Task: estimate the r2SCAN result for the (100) surface of BaAg$_{2}$BSe$_{4}$ (No. 121) (6.8 Å thin film).
Answer: γ$_{surf}$ 0.43 J m⁻²

Q: What does HSE06 give for the (101) surface of ScAgTe2 (P-421m) (15.1 Å film)?
A: The computed band gap is 1.36 eV.

Task: estimate the r2SCAN result for Cs$_{3}$CrF$_{6}$ (No. 225).
Answer: cell volume per atom 20.9 A^3/atom

Q: What does mBEEF give for a neutral vacancy on the O sublattice (site 2 of 8) in Mg$_{3}$Ga$_{2}$SnO$_{8}$ (No. 8) (pure-element reservoirs, 28-atom supercell) (remark: doubtful: it includes the strain energy of another functional's geometry)?
A: The formation enthalpy is 5.00 eV.

Q: What does r2SCAN+D3(BJ) give for an ultrathin sheet of ZrPt$_{2}$S$_{2}$Se$_{4}$ (No. 8) (1L) (remark: doubtful)?
A: The CBM depth below vacuum is 4.83 eV.

Q: What does MACE-MPA-0 (machine-learned potential) give for La substituting for Y (site 1 of 2) in YPtAs (P63/mmc) (1 in 12)?
A: The ΔE$_{sub}$ is -0.28 eV.

Task: estimate the r2SCAN+rVV10 result for the (110) surface of Y$_{3}$Co$_{2}$Ni (No. 123) (4.7 Å thin film).
Answer: γ$_{surf}$ 1.45 J m⁻²

Q: What does PBEsol give for La-site Sr (next to 8 La, 2 Ru and 2 Sn) in La$_{4}$RuSn (No. 15) (site fraction 1/16) (remark: doubtful: the cells may differ in a second way, such as a distortion that only some of them made, so their differences needn't come from the stated change)?
A: The electronic density of states near the Fermi level (within about 0.4 eV) is 0.984 states/eV per atom.

Task: estimate the r2SCAN+rVV10 result for the (110) surface of TiVCoAl (No. 216) (6.3 Å thin film) (remark: doubtful).
Answer: vacuum work function 4.46 eV

Q: What does r2SCAN give for a neutral Mg-on-Au antisite in Mg$_{3}$Pt$_{2}$Au (No. 123) (pure-element reservoirs, 54-atom supercell)?
A: The formation enthalpy is 0.83 eV.

Task: estimate the PBEsol result for the (101) surface of Ti5AlPb2 (I4/mcm) (11.6 Å film).
Answer: γ$_{surf}$ 1.71 J m⁻²

Task: estimate the r2SCAN+SOC result for a neutral vacancy on the Cu sublattice (site 1 of 2) in AuCu$_{3}$ (No. 139) (32-atom host supercell, Cu-rich regime).
Answer: formation enthalpy 0.86 eV

Task: estimate the PET-OMat-S (machine-learned potential) result for a neutral vacancy on the Ru sublattice in RuRhPt$_{6}$ (No. 123) (pure-element reservoirs, 32-atom supercell).
Answer: formation enthalpy 0.31 eV

Task: estimate the PBEsol result for the (10-10) surface of SrZnO2 (P3121) (6.5 Å film).
Answer: computed band gap 2.08 eV
Experimentally, SrZnO2 (Pnma) has a band gap of 3.95 eV (nanostructure, optical absorption edge).

Task: estimate the PBEsol result for Bi substituting for Sb (next to 4 Ca and 8 Sb) in CaSb2 (Fddd) (1 in 16).
Answer: a-axis length 6.280 angstrom, lattice parameter b 6.287 angstrom, c-axis lattice parameter 33.19 angstrom, average bond length at the dopant site (12 nearest neighbors) 3.450 angstrom and volume change per atom 0.706 %

Task: estimate the HLE16 result for MgCd$_{2}$ZnO$_{4}$ (No. 156).
Answer: computed largest E$_{g}$ near the Fermi energy 1.243 eV and computed occupied-unoccupied gap 1.243 eV